{"formula": "pyrite FeS2", "sg": "Pa-3", "xc": "r2SCAN meta-GGA", "volume [Å³ per atom]": 13.1, "measured": "volume 13.24 Å³/atom (diffraction)"}